DFT results

crystal, space group, system, method, remark, result, lab value
HfMoN2, "P-6m2, hexagonal", -, GGA-PBEsol, -, K_0 315 GPa, -
cubic Br3CsGe, "Pm-3m, cubic", -, LDA (VWN), -, m_h* (harmonic average over directions) 0.060 m_e, -
MgSe2Zn, "P3m1, trigonal", +0.8% isotropic strain within the (0001) plane, GGA-PBEsol, -, lowest optical phonon frequency at Γ (imaginary shown as negative) 50.23 cm-1; mean clamped-ion dielectric constant 5.993, -
H4Li2Pt, "I4/mmm, tetragonal", -, r²SCAN, doubtful: it includes the strain energy of another functional's geometry, ΔH_f -0.5 eV atom⁻¹, -
Cr2FeO4, "Fd-3m, cubic", +1% isotropic strain within the (001) plane, MACE-MPA-0 (machine-learned potential), -, volume 11 Å^3/atom, unstrained Cr2FeO4 (Fd-3m): volume 10.50 Å³/atom (diffraction)
Ti3NbSi2Pb2, Pmmm, at 16 GPa, optB88-vdW, -, density of states within about 0.2 eV of the Fermi energy 0.639 states/eV per atom, -
C8PbSi7, "Pm, monoclinic", -, GGA-PBEsol, -, lowest optical phonon frequency at Γ (imaginary shown as negative) 89.98 cm-1, -
MoNbSe4, -, nanosheet, GFN1-xTB (tight binding), -, density of states within about 0.2 eV of the Fermi energy 0.712 states/eV per atom, -
HSeY, "P-6m2, hexagonal", uniaxial strain ∥ [11-20]: -1.2%, GW (G0W0@PBE), -, computed direct band gap 2.924 eV, -
F2NbNiO2, "C2/c, monoclinic", -, PBE+U, -, volume 13 Å^3/atom, -
Mg3P4Zn3, "P-43m, cubic", -, PET-OMat-S (machine-learned potential), without LO-TO splitting, top zone-centre optical mode 304 cm-1, -
cubic CdF3Rb, -, -, GGA-PBEsol, without LO-TO splitting, top zone-centre optical mode 418 cm-1, -
FeMn2SSe2, "P3m1, trigonal", -, GGA-PBEsol, -, density 6.263 g/cm3; mean nearest-neighbour distance 2.421 Å; cell parameter a 3.571 Å; lattice constant c 8.541 Å; avg. NN distance at the Fe site (3 neighbors) 2.210 Å, -
Al4Be5Fe2, "C2/m, monoclinic", -1.2% isotropic strain within the (001) plane, GGA-PBE, -, volume 11 Å^3/atom, -
GaO3Sc, "R3, rhombohedral", -, PET-MAD-S 1.6 (machine-learned potential), -, K_0 170 GPa, -
AlAs2Ga, "P-4m2, tetragonal", keeping the GaAlP2 lattice, HSE03, -, computed direct band gap 1.748 eV, -